First-principles data

HSE06 gives PdCu4Ni2 in No. 2 (remark: without LO-TO splitting) an ω_max(Γ) of 240 1/cm.
Experiment gives CClN (Pmmn) at ambient pressure a highest zone-centre phonon of 2210 cm⁻¹ (polycrystal, 78 K, Raman). PET-OMat-S+D3(BJ) (machine-learned potential) predicts that CClN in No. 59 (under 3 GPa) (remark: without LO-TO splitting) has an ω_max(Γ) of 2256 1/cm.
MACE-MPA-0 (machine-learned potential) gives AlIn2N2P in No. 156 (remark: without LO-TO splitting) an ω_max(Γ) of 635 1/cm.
Experimentally, unstrained Cs2AgBiBr6 (Fm-3m) has a highest zone-centre phonon of 177.3 cm⁻¹ (single crystal, multi-wavelength Raman spectroscopy). PBEsol predicts that Cs2AgBiBr6 in No. 225 (-1.2% (001) biaxial strain) (remark: without LO-TO splitting) has an ω_max(Γ) of 181 1/cm.
SevenNet-0 (machine-learned potential) predicts that Co7LiCu4 in No. 25 (remark: without LO-TO splitting) has an ω_max(Γ) of 489 1/cm.
PET-MAD-S 1.6 (machine-learned potential) predicts that AgGa2S3I in No. 8 (remark: without LO-TO splitting) has an ω_max(Γ) of 355 1/cm.
HSE06 predicts that NbTi2Si2C5 in P3m1 (remark: without LO-TO splitting) has an ω_max(Γ) of 786 1/cm.
r²SCAN gives Pd4NiCuSn2 in No. 47 (strained +1.5% in shear between [010] and [001]) (remark: without LO-TO splitting) an ω_max(Γ) of 217 1/cm.